Computed values

Calculations on chalcopyrite ZnSiAs₂ in I4̄2d with LDA yield a computed minimum direct band gap of 0.965 eV. In experiments on ZnSiAs2 (I-42d), the smallest direct gap is 2.13 eV (chalcopyrite, 298 K).
Calculations on Cu₂HgBr₄ in I4̄2m with PBEsol (remark: doubtful: the gap is so narrow that the bands may be crossed or inverted) yield a computed minimum direct band gap of 0.053 eV.
Calculations on monoclinic RbTaO₃ (+3.6% axial strain in the [010] direction) with HSE06@PBE yield a computed minimum direct band gap of 5.341 eV.
Calculations on ZrWO5 in Pmm2 (at 10 GPa) with HSE06@PBE yield a computed minimum direct band gap of 2.643 eV.
Calculations on Sc₄In₃AlN₈ in Pm with r2SCAN yield a computed minimum direct band gap of 1.693 eV.
With HSE06@PBE, we obtain for SiO₂ in P6₂22 a computed minimum direct band gap of 7.642 eV. In experiments on SiO2 (P42/mnm), the optical gap is 8.75 eV (single crystal, 290 K, optical absorption threshold).
Calculations on rocksalt BaSe (+1.5% biaxial strain in (001), no Poisson relaxation) with HSE06@PBE yield a computed minimum direct band gap of 3.008 eV. Measurements on unstrained BaSe (NaCl structure, Fm-3m) find a smallest direct gap of 3.66 eV (2 K, at X).
Calculations on Ba₂TiSnO₆ in P4/mmm (at the lattice parameters of Pb₂TiSnO₆) with PBE yield a computed minimum direct band gap of 2.189 eV.